Crystal	Symmetry	Method	Average volume per atom [A^3/atom]	experimental value
In5GaAl6O18	P-31m	DFT-HSE06	11	-
nickel germanide (NiGe4)	R-3m, rhombohedral	DFT-r2SCAN	19	-
platinum chromium titanium oxide (Pt2CrTiO6)	P-1, triclinic	r2SCAN+U	11	-
calcium iron tin antimonide (Ca3Fe4Sn12Sb)	Ama2, orthorhombic	DFT-r2SCAN	23	-
manganese hafnium tantalum nitride (MnHf2TaN5)	C2, monoclinic	DFT-r2SCAN	13	-
lead zirconium oxide (Pb2ZrO5)	P21/c, monoclinic	r2SCAN+rVV10	15	-
intermetallic Ag3Sn5Bi2	Cmmm, orthorhombic	r2SCAN+rVV10	25	-
YCoGe	P-62m	DFT-r2SCAN	18	-
Zr4TaB2	P63/mmc	DFT-r2SCAN	18	-
Sc4BN5	Cc	DFT-r2SCAN	11	-
PrNd3	I4/mmm	DFT-r2SCAN	36	-
ruthenium tungsten oxide (RuWO4)	P-421m, tetragonal	r2SCAN+rVV10	11	-
iridium silicide (Ir2Si3)	Pca21, orthorhombic	DFT-r2SCAN	14	-
intermetallic VWCu2	P-1, triclinic	DFT-r2SCAN	13	-
intermetallic ZrFeAl4	P4/nmm, tetragonal	DFT-r2SCAN	16	-
Be3(BO3)(CO3)(OH)	P21, monoclinic	DFT-HSE06	11	-
C3Sb4	P-43m, cubic	r2SCAN+rVV10	18	-
barium magnesium oxide (Ba3MgO4)	P4/nmm, tetragonal	DFT-r2SCAN	19	-
nickel manganese iron oxide (Ni3MnFe2O8)	Imma, orthorhombic	DFT-HSE06	10	-
bismuth selenide (Bi2Se3)	C2/m, monoclinic	r2SCAN+D4	29	Bi2Se3 (R-3m): volume = 28.38 Å³/atom (diffraction)
intermetallic Ta2NbFe4Al	P4/mmm, tetragonal	DFT-r2SCAN	14	-
intermetallic Y2Co3Ni	R-3m, rhombohedral	DFT-r2SCAN	16	-
Pb5O4	F-43m	r2SCAN+rVV10	28	-
intermetallic Mn3Ru3Sn2	P-6m2, hexagonal	DFT-r2SCAN	16	-
barium titanium tantalum oxide (Ba3Ti6Ta2O21)	P63/mcm, hexagonal	DFT-r2SCAN	13	-
Mn4Co	R-3m	DFT-r2SCAN	13	-
thallium gold selenide (TlAuSe2)	P4/mbm, tetragonal	r2SCAN+rVV10	27	-
Fr2SbH	I4mm, tetragonal	r2SCAN+rVV10	49	-
calcium cobalt oxide (Ca3CoO4)	Pmmm, orthorhombic	DFT-r2SCAN	13	-
copper vanadium oxide (Cu3VO4)	C2/c, monoclinic	DFT-r2SCAN	11	-
titanium manganese antimonide (Ti2Mn3Sb)	P-3m1, trigonal	DFT-r2SCAN	15	-
Cu12VAs3S16	R3c, rhombohedral	DFT-r2SCAN	18	-